B1 ScS by PBEsol => volume 17.1 Å³ per atom [experiment: volume = 17.23 Å³/atom (diffraction)]
(10-10)-oriented TaMnGe surface in #189, 5.6 Å thick layer by PBEsol => calculated E_gap 0.00 eV
(001)-oriented CuTeSe surface in #198, 6.3 Å thick layer by r2SCAN => surface energy 0.16 J/m²
TiNb2Mo3 in #123 by r2SCAN => formation energy per atom -0.09 eV atom⁻¹
(100)-oriented CaTl2Br4 surface in #12, 12.2 Å thick layer by HSE06 => average distance from each atom to its closest neighbor 2.985 Å, film thickness t from the outermost nuclear positions 10.36 Å, minimum interatomic distance 2.871 Å
Sn3O4 in #14 by r2SCAN+D3(BJ) => lattice constant a 8.157 Å, b-axis lattice constant 4.849 Å, unit-cell parameter c 5.755 Å
WMoSe4 in R3m, neutral Se vacancy (site 3 of 4), 24-atom cell by LDA => calculated energy gap between occupied and unoccupied states 0.184 eV
NbVO5 in #12, Mo incorporated on the Nb sublattice, 1/6 substitution by rVV10 => total magnetization of the cell 1 Bohr magnetons, maximum site-projected spin moment 0.316 Bohr magnetons
Sc2BiSbTe6 in #6 by PET-OMat-S+D3(BJ) (machine-learned potential) => incompressibility 41 GPa
Ca3Pt3NiPd2Ge6 in F222 by MACE-MPA-0 (machine-learned potential) => formation energy per atom -0.72 eV atom⁻¹
HfCu4Al in #216, Au incorporated on the Cu sublattice, 1/16 substitution by LDA (remark: doubtful: it includes the strain energy of another functional's geometry) => ΔE_sub -0.04 eV
(010)-oriented RuSb surface in #62, 5.7 Å thick layer by PBEsol => E_vac − E_F 4.61 eV
Rb2CdSbH in #11 by HSE06 => formation energy per atom -0.36 eV atom⁻¹
La2CoPdC in P4/mmm, Ag substituting for Pd, 1 in 6 by LDA (remark: doubtful: it includes the strain energy of another functional's geometry) => ΔE_sub 0.75 eV
Mg3Pt12Ag in #123, neutral Pt-site vacancy (site 2 of 5), 32-atom host supercell by PBEsol => density of states N(E) averaged over approximately E_F ± 0.4 eV 0.771 states/eV per atom
YMnFeSi2 in #119 by PBEsol => elastic tensor component C13 105.3 GPa, elastic tensor component C33 234.7 GPa, elastic tensor component C44 94.69 GPa, maximum site-projected spin moment 2.069 Bohr magnetons, Poisson's ratio (Voigt–Reuss–Hill average) 0.268, polycrystalline longitudinal sound velocity 6.752 km s⁻¹
M-type GdTaO4 in C2/c, Cd substituting for Gd, 1 in 4 by HSE06 => calculated largest E_g near the Fermi energy 4.950 eV, calculated energy gap between occupied and unoccupied states 0.219 eV, total magnetization of the cell 20 Bohr magnetons, maximum site-projected spin moment 6.935 Bohr magnetons
Zr3ZnIn2 in P4/mmm, neutral H interstitial, 24-atom cell by LDA => density of states N(E) averaged over approximately E_F ± 0.4 eV 0.703 states/eV per atom
(11-20)-oriented Ca4N2BrI surface in #166, 3.7 Å thick layer by PBEsol => valence band maximum below the vacuum level 3.17 eV
Ta5Ga3 in I4/mcm by r2SCAN+SOC (remark: doubtful: it includes the strain energy of another functional's geometry) => formation energy per atom -0.33 eV atom⁻¹ [experiment: formation enthalpy = -226.4 kJ/mol (powder, direct synthesis calorimetry at 1373 K)]
(11-20)-oriented Sc4InSnC2 surface in #187, 8.3 Å thick layer by vdW-DF3-opt2 => E_vac − E_F 3.41 eV
Pb2GeBr6 in #162, Sn incorporated on the Pb sublattice, 1/6 substitution by rVV10 => ΔE_sub 0.35 eV
Mg3Au2In3Ge in #8 by MACE-MPA-0 (machine-learned potential) => Debye temperature (elastic) 125.3 K
(001)-oriented TaPt surface in #51, 10.0 Å thick layer by r2SCAN+rVV10 => density of states N(E) averaged over approximately E_F ± 0.2 eV 0.859 states/eV per atom
HfS3 in P21/m, La substituting for Hf, 1 in 8 by r2SCAN+D3(BJ)-ATM => total magnetization of the cell 1 Bohr magnetons, maximum site-projected spin moment 0.079 Bohr magnetons
(100)-oriented Nb2WTiO8 surface in #65, 6.8 Å thick layer by r2SCAN => E_vac − E_F 4.03 eV
PtAg3 in #221, Pd incorporated on the Pt sublattice, 1/8 substitution by HSE06 => density of states N(E) averaged over approximately E_F ± 0.4 eV 0.230 states/eV per atom
Sc6AlN7 in #139, C incorporated on the N sublattice (site 2 of 4), doped with 7.14% carbon by r2SCAN => calculated energy gap between occupied and unoccupied states 0.000 eV
(10-10)-oriented ScAgTe2 surface in #164, 10.8 Å thick layer by HSE06 => EA 4.35 eV
MgRhCo2C in #47 by N12 => density of states N(E) averaged over approximately E_F ± 0.4 eV 0.762 states/eV per atom, DOS spin polarization near E_F -35.66 %, maximum site-projected spin moment 0.535 Bohr magnetons
TaMoN in #129, Pt incorporated on the Mo sublattice, 1/8 substitution by r2SCAN => lattice constant a 3.042 Å, unit-cell parameter c 8.039 Å, d_avg (doped site to nearest atom) 2.580 Å, per-atom volume change ΔV/V_0 0.505 %
MoCuAl2 in #123, In incorporated on the Al sublattice, doped with 6.25% indium by LDA => density of states N(E) averaged over approximately E_F ± 0.4 eV 0.576 states/eV per atom, maximum site-projected spin moment 0.000 Bohr magnetons